| Crystal | Symmetry | Case | Functional | Remark | Result | experiment |
|---|---|---|---|---|---|---|
| Ba2ZrPbO6 | I4/m, tetragonal | - | r²SCAN | - | mean electron mass 0.37 m_e | - |
| Sc3Al4Ge2 | P-62m, hexagonal | on the lattice of Y3Al4Ge2 | LAK | - | theoretical band gap 0.00 eV | - |
| rocksalt TiC | - | -1.5% uniaxial strain along [001] | PBEsol | - | volume 9.8 Å³/atom | unstrained TiC (Fm-3m): volume 10.13 Å³/atom (diffraction) |
| AlB2-type TiB2 | P6/mmm, hexagonal | - | OFR2 | - | density of states within about 0.4 eV of the Fermi level 0.142 states/eV per atom | - |
| Zr4Ge2CN | P-3m1, trigonal | on the lattice of Zr4Sn2CN | PBEsol | - | resistivity from phonons at 300 K (in the basal plane) 37.33 μΩ cm; resistivity from phonons at 300 K (along c) 87.24 μΩ cm; electron-phonon coupling constant λ 0.848; electrons' mean free path at 300 K 3.384 nm | - |
| Ag2Cu5Al | I4/mmm, tetragonal | - | r2SCAN+SOC | - | volume 13.3 Å³/atom | - |
| SiC | Imm2, orthorhombic | +1.5% biaxial strain in the (001) plane | PBEsol | without LO-TO splitting | top optical phonon 881 cm-1 | unstrained SiC (3-layer polytype, F-43m): highest zone-centre phonon 795 cm⁻¹ (Raman) |
| TiNbF6 | Fm-3m, cubic | - | r²SCAN | doubtful: the run may have ended in a false, metastable or unconverged electronic or spin state | lowest optical phonon at the zone centre (negative if imaginary) -1119 cm⁻¹ | - |
| CdZn3Se4 | P-4m2 | +1.5% biaxial strain in the (110) plane | PBEsol+U | - | energy relative to the unstrained cell 2.203 meV/atom; mean in-plane stress, positive in tension 1.004 GPa | - |
| Ga2TaSbO8 | Cmmm, orthorhombic | - | r²SCAN | - | static permittivity 23.4 | - |
| V2PdN | R-3m | - | PET-OMat-S (machine-learned potential) | without LO-TO splitting | top optical phonon 631 cm-1 | - |
| MgAl2O4 spinel | Fd-3m, cubic | -1.6% biaxial strain in the (111) plane | HSE06 | - | theoretical band gap 7.38 eV | - |